DFT results

compound  symmetry  case  functional  remark  result  experiment
Cd₂BeSeTe₂  I4̄m2  -  B3LYP  -  calculated bandgap 2.19 eV  -
delafossite copper(I) aluminate  R3̄m  at p = 8 GPa  DFT (LDA)  -  calculated lowest direct bandgap 2.460 eV  -
TiWRuAl  F-43m  -  DFT (r2SCAN)  -  elastic modulus C44 88.52 GPa; orientationally averaged unscreened plasma frequency 5.261 eV; orientationally averaged ρλ figure of merit 7.156 10⁻¹⁶ Ω m²; Voigt-Reuss-Hill Poisson ratio ν_VRH 0.368; polycrystalline longitudinal elastic wave velocity vl 5.331 km s⁻¹; transverse elastic wave velocity in the polycrystal 2.439 km s⁻¹  -
SrZnSbF  P4/nmm  -  hybrid DFT (HSE06)  -  calculated lowest direct bandgap 0.641 eV  -
zincblende gallium(III) arsenide  -  at p = 3 GPa  PBE0  -  calculated lowest direct bandgap 2.270 eV  GaAs (sphalerite, F-43m) at ambient pressure: band gap 1.42 eV (298 K)
InAl₂N₃  P3̄m1  constrained to the GaAl₂N₃ lattice  PBE0@PBE  -  calculated bandgap 5.49 eV  -
YPtSb  F-43m  at 1 GPa  DFT-PBEsol  -  wavenumber of the lowest-lying optical phonon at the Brillouin zone centre (negative if imaginary) 135.2 1/cm; κl,avg (300 K) 5.786 W/(m K); mean κ_lat of the monoisotopic crystal at T = 300 K 5.811 W/(m K)  -
NbTiN₂  R3m  -  PET-MAD-S 1.6 (machine-learned potential)  without LO-TO splitting  highest-frequency Γ mode without LO–TO splitting 582 1/cm  -
rock-salt CaSe  Fm-3m  +2.4% biaxial strain in the (001) plane, other dimensions held  PBE+D3  -  calculated bandgap 2.15 eV  unstrained CaSe (NaCl structure, Fm-3m): band gap 3.85 eV (2 K, indirect, X-Gamma)
GaAlBAs₃  P3m1  (112̄0) biaxial strain, ε = +3%  DFT (LDA)  doubtful: the gap is so narrow that the bands may be crossed or inverted  calculated lowest direct bandgap 0.092 eV  -
K₃LiI₄  Pm3̄m  -  DFT-PBEsol  -  ⟨ε∞⟩ 3.158; directionally averaged long-wavelength refractive index 1.777; birefringence (ne − no) 0.000  -
lanthanum scandate  P6̄m2  constrained to the LaLuO₃ lattice  PET-OMat-S (machine-learned potential)  -  elastic modulus C11 132.1 GPa; elastic modulus C12 70.89 GPa; elastic modulus C13 19.43 GPa; elastic modulus C33 273.7 GPa; elastic modulus C44 -1.80 GPa  -
TiSi3C4  P-4m2  -2% biaxial strain in the (001) plane  DFT (r2SCAN)  -  average volume per atom 10.8 Å³/atom  -
lithium iodide  Fm3̄m  -  PBE0@PBE  -  calculated lowest direct bandgap 5.970 eV  band gap 6.0 eV
KHgAs  P6₃/mmc  -  PET-OMAD-S (machine-learned potential)  -  elastic modulus C44 10.87 GPa; Voigt-Reuss-Hill Poisson ratio ν_VRH 0.250; polycrystalline longitudinal elastic wave velocity vl 2.966 km s⁻¹; transverse elastic wave velocity in the polycrystal 1.712 km s⁻¹; elastic Debye temperature θD 183.4 K  -
rhombohedral BaTiO3  R3m  at 2.5 GPa  PET-OMAD-S (machine-learned potential)  -  average volume per atom 12.5 Å³/atom  BaTiO3 (R3m) at ambient pressure: volume 12.84 Å³/atom (diffraction)